First-principles data

When AgIn5S8 (R-3m, rhombohedral) is calculated with HSE06, the calculated band-gap energy is 0.45 eV. Measurements on AgIn5S8 (alloy, Fd-3m) find a band gap of 1.79 eV (300 K, optical absorption edge).
We ran r2SCAN, from the Fermi surface on YSc3Ni4 (R-3m, rhombohedral) and found that its mean intraband plasma frequency is 4.65 eV.